Computed values

Q: What does PET-MAD-S 1.6 (machine-learned potential) give for AgPtRu$_2$ (P3m1) ((0001) biaxial strain, ε = -1.5%)?
A: The average volume per atom is 15 Å³ per atom.

When Ge (P43212) is measured, the volume is 20.45 Å³/atom (diffraction).
Task: estimate the GFN1-xTB (tight binding) result for Ge (P43212).
Answer: average volume per atom 22 Å³ per atom

Task: estimate the DFT (PBE) result for Ba2BiNbO6 (Amm2).
Answer: average volume per atom 18 Å³ per atom

Q: What does PET-MAD-S 1.6 (machine-learned potential) give for Zr2CN (Pmmn)?
A: The average volume per atom is 13 Å³ per atom.